Simulation summary

| formula | symmetry | case | functional | remark | highest phonon wavenumber at q = 0 (without LO–TO splitting) [cm-1] | experiment |
|---|---|---|---|---|---|---|
| orthorhombic BaO6SrZr2 | Amm2, orthorhombic | - | SevenNet-0 (machine-learned potential) | without LO-TO splitting | 737 | - |
| cubic AsGaNi | F-43m, cubic | - | SevenNet-0 (machine-learned potential) | without LO-TO splitting | 191 | - |
| AsI6Sb | - | 2D sheet | DFT-PBEsol | without LO-TO splitting | 199 | - |
| Pt2Si | I4/mmm | +1% biaxial strain in the (001) plane, other dimensions held | PET-OMAD-S (machine-learned potential) | without LO-TO splitting | 313 | - |
| orthorhombic HfO8Sn2W | Pmmm, orthorhombic | - | MACE-MPA-0 (machine-learned potential) | without LO-TO splitting | 678 | - |
| orthorhombic Hf3Si8Ta | C222, orthorhombic | - | PET-OMat-S (machine-learned potential) | without LO-TO splitting | 374 | - |
| orthorhombic BrCsGeI2 | Pmmm, orthorhombic | - | PET-OMAD-S (machine-learned potential) | without LO-TO splitting | 138 | - |
| orthorhombic Ga2NbTi | Pmmm, orthorhombic | -2.25% isotropic strain within the (001) plane | SevenNet-l3i5 (machine-learned potential) | without LO-TO splitting | 274 | - |
| rhombohedral MoS2 | - | - | r2SCAN+rVV10 | without LO-TO splitting | 469 | MoS2 (P63/mmc): highest zone-centre phonon 470 cm⁻¹ (300 K, infrared reflectivity) |
| PbSe | - | 2D sheet | PET-MAD-S 1.6 (machine-learned potential) | without LO-TO splitting | 192 | - |
| Ba2Hf2P3F3 | P-6m2 | - | PET-MAD-S 1.6 (machine-learned potential) | without LO-TO splitting | 364 | - |
| trigonal Ca4Nb2O9 | P-3m1, trigonal | - | SevenNet-l3i5 (machine-learned potential) | without LO-TO splitting | 859 | - |
| rhombohedral CCrNNb | R3m, rhombohedral | - | PET-OMat-S (machine-learned potential) | without LO-TO splitting | 644 | - |
| trigonal ordered HgS0.5Se0.5 | P3m1, trigonal | -1.5% isotropic strain within the (0001) plane | DFT-PBE | without LO-TO splitting | 233 | - |
| AlN | - | +1% uniaxial deformation along [11-20] | PET-MAD-S 1.6 (machine-learned potential) | without LO-TO splitting | 731 | AlN (F-43m): highest zone-centre phonon 646 cm⁻¹ (film, infrared spectroscopic ellipsometry) |
| B2 PtTi | Pm-3m, cubic | 9 GPa | PET-MAD-S 1.6 (machine-learned potential) | without LO-TO splitting | 176 | - |
| hexagonal AlNi4Si | P-6m2, hexagonal | - | SevenNet-l3i5 (machine-learned potential) | without LO-TO splitting | 382 | - |
| monoclinic GeO8SiSn2 | P2/m, monoclinic | -3% isotropic strain within the (001) plane | DFT-PBEsol | without LO-TO splitting | 847 | - |
| theta-NTa | - | +1.5% isotropic strain within the (0001) plane | SevenNet-0 (machine-learned potential) | without LO-TO splitting | 512 | - |
| tetragonal Ni2Si2Y | I4/mmm, tetragonal | - | PET-MAD-S 1.6 (machine-learned potential) | without LO-TO splitting | 369 | - |
| cubic CoRu7 | Im-3m, cubic | - | PET-OMat-S (machine-learned potential) | without LO-TO splitting | 209 | - |
| HgZn3S4 | Pm | +2% biaxial strain in the (010) plane | DFT-PBEsol | without LO-TO splitting | 328 | - |
| trigonal ordered Ge0.5Si0.5N | P3m1, trigonal | - | PBE+D3(BJ) | without LO-TO splitting | 893 | - |
| trigonal Al2LaO6Sc | P-3m1, trigonal | - | MACE-MPA-0 (machine-learned potential) | without LO-TO splitting | 786 | - |
| trigonal CGe | P3m1, trigonal | -4.5% biaxial strain parallel to (0001), zero out-of-plane strain | GFN1-xTB (tight binding) | without LO-TO splitting | 755 | - |
| YSc3AlN5 | I4mm | - | DFT-PBEsol | without LO-TO splitting | 782 | - |
| WGe | P-6m2 | - | DFT-r2SCAN | without LO-TO splitting | 273 | - |
| monoclinic IrNa4O6Ru | C2, monoclinic | - | SevenNet-l3i5 (machine-learned potential) | without LO-TO splitting | 515 | - |
| SiGe | Pmm2 | -1.5% biaxial strain in the (001) plane | PET-MAD-S 1.6 (machine-learned potential) | without LO-TO splitting | 482 | Si0.5Ge0.5 (diamond-type random alloy, Fd-3m): highest zone-centre phonon 490 cm⁻¹ (film, 300 K, Raman scattering) |
| rhombohedral BInN2 | R3m, rhombohedral | - | PET-MAD-S 1.6 (machine-learned potential) | without LO-TO splitting | 1166 | - |
| orthorhombic GeSi2 | Imm2, orthorhombic | +1.6% biaxial strain parallel to (001), zero out-of-plane strain | GFN1-xTB (tight binding) | without LO-TO splitting | 406 | - |
| cubic CoTi | Pm-3m, cubic | - | EAM (force field) | without LO-TO splitting | 269 | - |